Computed values

Formula & Symmetry & Case & Theory & Result & measured \\
\hline
4H-metallic silver & P6₃/mmc, no. 194 & -2% uniaxial strain along [0001] & MACE-MPA-0 (machine-learned potential) & V/N 17.9 Å3/atom & unstrained Ag (P63/mmc): volume 18.04 Å³/atom (diffraction) \\
MnGaNO & Pca21 & on the lattice of ZnGaNO & HSE06 & net magnetization 1.25 μB per atom & - \\